Computed values

At the CHGNet 0.3.0 (machine-learned potential) level, ordered Si0.5Ge0.5 (Cm) (+3% biaxial strain in the (001) plane) shows an E_strained − E_unstrained of 6.712 meV per atom and an average in-plane stress (σxx + σyy)/2 (tensile > 0) of 1.688 GPa. At the r2SCAN meta-GGA level, B1 NbC (remark: without LO-TO splitting) shows an ω_max(Γ) of 511 cm⁻¹. Experimentally, NbC (Fm-3m) has a zone-centre TO phonon of 567 cm⁻¹ (zone-centre optical mode, TO and LO not distinguished). According to rSCAN, cubic SrF2 (Fm-3m) (+2% biaxial strain in the (110) plane) has a calculated smallest direct gap of 7.516 eV. According to DFT (PBE), CuAu-ordered Al0.5Ga0.5As (+3% biaxial strain in the (110) plane, other dimensions held) has an E_strained − E_unstrained of 17.81 meV per atom and an average in-plane stress (σxx + σyy)/2 (tensile > 0) of 3.854 GPa. According to PET-OMat-S (machine-learned potential), HfTa3Si4 (Pm) has a bulk modulus of 190 GPa. At the PET-OMat-S+D3(BJ) (machine-learned potential) level, SnPtS4 (P2/m) (+1% biaxial strain in the (100) plane, other dimensions held) shows a min. optical phonon freq. at Γ (imag. as negative) of 100.4 cm⁻¹. At the SCAN level, NaBaCeAsO6 (F-43m) shows a calculated smallest direct gap of 2.002 eV. According to WC, Ru2P (P-62m) (remark: doubtful: it includes the strain energy of another functional's geometry) has a ΔEf of -0.38 eV per atom. At the DFT-LDA level, ordered Sn0.25Ge0.625Si0.125 (P3m1) (+2.25% uniaxial strain along [0001]) shows an E_strained − E_unstrained of 5.006 meV per atom and a uniaxial stress σ (positive in tension) of 2.906 GPa. According to DFT (PBEsol), Au2PdSn (Fm-3m) has a ΔEf of -0.15 eV per atom. According to DFT (PBEsol), a 2D form of Ti3SnSe8 has an a-axis lattice constant of 7.181 Å, a mean nearest-neighbor separation of 2.563 Å and a vertical height h between the lowest and highest atoms of 3.118 Å. At the DFT (PBEsol) level, ZrMnAu (C2/m) shows a calculated band gap of 0.00 eV. At the r2SCAN meta-GGA level, TaCo6Ge6 (P6/mmm) shows an electronic density of states near the Fermi level (within about 0.4 eV) of 0.586 states/eV per atom. According to revPBE, CuTe (P63/mmc) has a cell volume per atom of 26.6 Å³/atom. Experiment gives CuTe (Pmmn) a volume of 21.37 Å³/atom (diffraction). According to DFT (PBEsol), ordered Sc2Hf0.5Zr0.5O5 (Amm2) has an a-axis lattice constant of 10.46 Å, a lattice parameter b of 3.921 Å, a c-axis lattice parameter of 10.40 Å, a theoretical density of 4.748 g cm⁻³, a mean nearest-neighbor separation of 2.036 Å and a minimum first-shell coordination distance d_min of Sc of 2.012 Å. According to Stillinger-Weber (force field), ordered Hg0.8Zn0.2S0.4Te0.6 (R3m) has an elastic stiffness constant C44 of 16.35 GPa, a polycrystalline Poisson's ratio ν (Hill average) of 0.351, a polycrystalline longitudinal sound velocity of 3.106 km s⁻¹, a transverse elastic wave velocity in the polycrystal of 1.486 km s⁻¹ and a Debye characteristic temperature from elastic data of 162.2 K. At the HSE06 hybrid DFT level, Hf2Sn2PtTe10 (P3m1) shows a calculated band gap of 0.00 eV. At the DFT (PBEsol) level, K4SnO4 (P-43m) (remark: without LO-TO splitting) shows an ω_max(Γ) of 592 cm⁻¹. According to DFT (PBEsol), RuCoSi2 (P4/mmm) (at 12 GPa) has an electronic density of states near the Fermi level (within about 0.2 eV) of 0.431 states/eV per atom. According to PET-OMAD-S (machine-learned potential), TaWC2 (R-3m) has a cell volume per atom of 10.6 Å³/atom. According to DFT (PBEsol), B3 ZnO (-3% biaxial strain in the (110) plane) (remark: without LO-TO splitting) has an ω_max(Γ) of 420 cm⁻¹. When unstrained ZnO (P63mc) is measured, the highest zone-centre phonon is 551.7 cm⁻¹ (single crystal, 10 K, inelastic neutron scattering). According to DFT-LDA, GeBi2Se2Te2 (Imm2) has a theoretical density of 7.301 g cm⁻³, a mean nearest-neighbor separation of 2.769 Å, an a-axis lattice constant of 5.877 Å, a lattice parameter b of 5.949 Å, a c-axis lattice parameter of 11.76 Å and an average distance from the Bi site to the atoms in its nearest-neighbour shell of 2.949 Å. According to SevenNet-l3i5 (machine-learned potential), Ba2BiNbO6 (Pmm2) has a cell volume per atom of 18.4 Å³/atom. At the DFT (PBE) level, LaAlO3 (Imma) (at 1.5 GPa) shows a hole effective mass (harmonic mean over directions) of 1.562 mₑ. According to HSE06@PBE, spinel Hf3N4 has a calculated band gap of 2.00 eV. Measurements on Hf3N4 (I-43d) find a band gap of 1.8 eV (at an unstated temperature, by x-ray absorption and emission). At the DFT (PBE) level, defect chalcopyrite ZnGa2S4 (I-4) (-1% biaxial strain in the (001) plane) shows a cell volume per atom of 21.6 Å³/atom. At the DFT (PBE) level, AuCoSe2 (R3m) (remark: without LO-TO splitting) shows an ω_max(Γ) of 293 cm⁻¹. According to GFN1-xTB (tight binding), ordered In0.75Al0.25N (Cm) has a min. optical phonon freq. at Γ (imag. as negative) of 66.50 cm⁻¹. At the r2SCAN meta-GGA level, ordered In0.5Ga0.5As (Pmn21) (on the lattice of InGaP2) shows a hole effective mass (harmonic mean over directions) of 0.144 mₑ. At the PBE+D3(BJ) level, ordered Mg0.25Zn0.75S (Pm-3m) (remark: doubtful) shows an electronic density of states near the Fermi level (within about 0.2 eV) of 0.075 states/eV per atom. According to r2SCAN meta-GGA, Tl3AsSe3 (R3m) has a calculated band gap of 1.00 eV. In the lab, Tl3AsSe3 (R3m) shows a band gap of 1.3 eV. At the CHGNet 0.3.0 (machine-learned potential) level, Ge2C (Imm2) (remark: doubtful: it relaxed to a cell whose proportions differ from the given one's by over 8%) shows a cell volume per atom of 15.2 Å³/atom.